Nb₆FeBi₂ (P6̄2m)
functional: r2SCAN meta-GGA
volume per atom: 18.9 Å³ per atom

Cu (I4/mmm)
functional: DFT (PBEsol)
volume per atom: 11.4 Å³ per atom
observed: Cu (Fm-3m): volume = 11.81 Å³/atom (diffraction)

C5H7N11O6 (P-1), at 4 GPa
functional: HSE06+D3(BJ)
volume per atom: 8.6 Å³ per atom
observed: C5H7N11O6 (P-1) at ambient pressure: volume = 9.97 Å³/atom (150 K, diffraction)

K₄TlInCl₆ (C2/m)
functional: HSE06 hybrid DFT
volume per atom: 32.7 Å³ per atom

La₃Mg₄Sc (P4/mmm)
functional: SevenNet-l3i5 (machine-learned potential)
volume per atom: 29.3 Å³ per atom

Rb2AgLaCl6 (Fm-3m), +1.5% biaxial strain in the (110) plane
functional: DFT (PBEsol)
volume per atom: 31.5 Å³ per atom

Ni₂Ag₂In₅Bi (P3m1), -3% (0001) biaxial strain
functional: r2SCAN meta-GGA
volume per atom: 21.0 Å³ per atom

Mn₂₃C₆ (Fm3̄m), P = 6 GPa
functional: r2SCAN meta-GGA
remark: doubtful
volume per atom: 9.6 Å³ per atom
observed: Mn23C6 (Fm-3m) at ambient pressure: volume = 10.25 Å³/atom (298 K, diffraction)

Y₄RuNi₃ (P4/mmm)
functional: SevenNet-l3i5 (machine-learned potential)
volume per atom: 19.8 Å³ per atom

SnPbGe₃Si (Cm), Cm ordering, 71% unlike pairs
functional: DFT (PBEsol)
remark: doubtful: it relaxed to a cell whose proportions differ from the given one's by over 8%
volume per atom: 26.8 Å³ per atom

Na₂TaBiS₆ (R3̄)
functional: MACE-MPA-0 (machine-learned potential)
volume per atom: 23.4 Å³ per atom

Sn4GeTe5 (I4), +1% biaxial strain in the (001) plane
functional: r2SCAN meta-GGA
volume per atom: 32.3 Å³ per atom